{"formula": "TiHf₂Se₄Te₂", "sg": "P3m1", "case": "in the Hf₂ZrSe₄Te₂ lattice", "xc": "rev-vdW-DF2", "density of states within about 0.2 eV of the Fermi energy [states/eV per atom]": 0.335}
{"formula": "Zn₂ZrGe", "sg": "P4/mmm", "xc": "DFT (PBEsol)", "formation enthalpy [eV per atom]": -0.4}
{"formula": "zinc-blende AlAs", "sg": "F-43m", "case": "-1.5% biaxial strain in the (001) plane", "xc": "GW (G0W0 from LDA)", "calculated Eg (direct) [eV]": 2.385, "observed": "unstrained AlAs (zincblende, F-43m): smallest direct gap = 3.03 eV (300 K, excitonic gap, high impurity content, photoluminescence)"}
{"formula": "Ga₃InSe₃S", "sg": "P3m1", "case": "(0001) biaxial strain, ε = -2%", "xc": "PET-OMat-S+D3(BJ) (machine-learned potential)", "cell volume per atom [Å3/atom]": 24}
{"formula": "rock-salt cesium chloride", "sg": "Fm-3m", "xc": "PBE+D3(BJ)", "⟨ε∞⟩": 2.426, "polarization-averaged long-wavelength refractive index": 1.558, "optical birefringence (extraordinary minus ordinary)": 0.000, "observed": "refractive index = 1.534 (B1, at 589 nm, high-temperature form); CsCl (Pm-3m): electronic permittivity = 2.6 (table mostly at 300 K)"}
{"formula": "zinc-blende gallium phosphide", "sg": "F-43m", "xc": "DFT (PBE)", "Voigt–Reuss–Hill shear modulus [GPa]": 50.28, "VRH-averaged elastic modulus E [GPa]": 123.0, "elastic modulus C11 [GPa]": 121.9, "elastic modulus C12 [GPa]": 50.33, "elastic modulus C44 [GPa]": 63.15, "observed": "shear modulus = 58 GPa (zincblende, isotropic polycrystal average), Young's modulus = 140 GPa, C11 = 140.5 GPa (zinc blende, 300 K), C12 = 65.2 GPa (zinc blende), C44 = 71.6 GPa (293 K)"}
{"formula": "MgCl₂ (magnesium chloride)", "sg": "P4₂/mnm", "case": "(001) biaxial strain, ε = +1%", "xc": "DFT (PBE)", "frequency of the lowest Γ-point optical mode (negative values denote imaginary frequencies) [cm⁻¹]": 32.12, "⟨ε∞⟩": 2.954, "polarization-averaged long-wavelength refractive index": 1.719, "optical birefringence (extraordinary minus ordinary)": 0.012, "observed": "unstrained MgCl2 (R-3m): refractive index = 1.59 (298 K)"}
{"formula": "orthorhombic calcium titanate", "case": "+1% [001] uniaxial strain", "xc": "WC", "energy relative to the unstrained structure [meV atom⁻¹]": 0.840, "uniaxial stress (+ tensile, − compressive) [GPa]": 2.432}
{"formula": "Pb2TiSnO6", "sg": "P4/mmm", "xc": "DFT (PBE)", "CBM effective mass [m0]": 0.76}
{"formula": "BAlAsSb", "sg": "R3m", "xc": "DFT-LDA", "calculated Eg (direct) [eV]": 1.174}
{"formula": "Sb₂S₃ (antimony trisulfide)", "case": "two-dimensional structure, uniaxially strained by +4.8% along a shortest lattice vector, transverse dimensions unchanged", "xc": "DFT (PBEsol)", "E_vac − E_CBM [eV]": 5.6}
{"formula": "BN", "sg": "P-6m2", "xc": "r2SCAN+rVV10", "remark": "without LO-TO splitting", "highest optical phonon frequency at Γ [cm⁻¹]": 1375, "observed": "BN (hexagonal, AA' stacking, P63/mmc): highest zone-centre phonon = 1367 cm⁻¹ (infrared spectroscopy)"}
{"formula": "HfSi₂O₆", "sg": "C2", "xc": "HSE06@PBE", "calculated Eg (direct) [eV]": 7.109}
{"formula": "Mo₅Ta₃", "sg": "Pmmm", "xc": "DFT (PBEsol)", "formation enthalpy [eV per atom]": -0.1}
{"formula": "cubic lead hafnate", "sg": "Pm-3m", "xc": "DFT (PBE)", "remark": "doubtful; without LO-TO splitting", "highest optical phonon frequency at Γ [cm⁻¹]": 560}
{"formula": "Bi₂Te₃ (bismuth telluride)", "sg": "R-3m", "xc": "PET-OMat-S+D3(BJ) (machine-learned potential)", "B0 [GPa]": 41, "observed": "bulk modulus = 37.4 GPa (at room temperature)"}
{"formula": "Li (lithium)", "sg": "Im-3m", "xc": "r2SCAN meta-GGA", "B0 [GPa]": 13, "observed": "bulk modulus = 11.6 GPa (isothermal)"}
{"formula": "MgLi₆Cl₈", "sg": "Fm-3m", "case": "(110) biaxial strain, ε = -2.25%", "xc": "PBE+D4", "calculated energy gap [eV]": 6.4}
{"formula": "In₂GeSiO₇", "sg": "Cm", "case": "(001) biaxial strain, ε = +3.6%", "xc": "HSE06@PBE", "calculated Eg (direct) [eV]": 3.895}
{"formula": "Ni₃Ag₂", "sg": "R-3m", "xc": "EAM (force field)", "frequency of the lowest Γ-point optical mode (negative values denote imaginary frequencies) [cm⁻¹]": 53.48}
{"formula": "TaNbP₂", "sg": "P-6m2", "case": "-3% [1-100] uniaxial strain", "xc": "DFT-LDA", "density of states within about 0.2 eV of the Fermi energy [states/eV per atom]": 0.173, "Fermi velocity averaged over the Fermi surface [10⁵ m/s]": 3.416}
{"formula": "Si₂GeSn", "sg": "P3m1", "case": "-1.5% [11-20] uniaxial strain", "xc": "DFT-LDA", "density of states within about 0.2 eV of the Fermi energy [states/eV per atom]": 0.082, "energy relative to the unstrained structure [meV atom⁻¹]": 1.817, "uniaxial stress (+ tensile, − compressive) [GPa]": -1.579}
{"formula": "Ge₃Si₃N₈", "sg": "Cc", "case": "(010) biaxial strain, ε = +1%", "xc": "DFT (PBE)", "remark": "doubtful", "hole effective mass mh* harmonically averaged over directions [m0]": 1.566}
{"formula": "MgZnF4", "sg": "P-421m", "xc": "SevenNet-0+D3(BJ) (machine-learned potential)", "frequency of the lowest Γ-point optical mode (negative values denote imaginary frequencies) [cm⁻¹]": 71.10}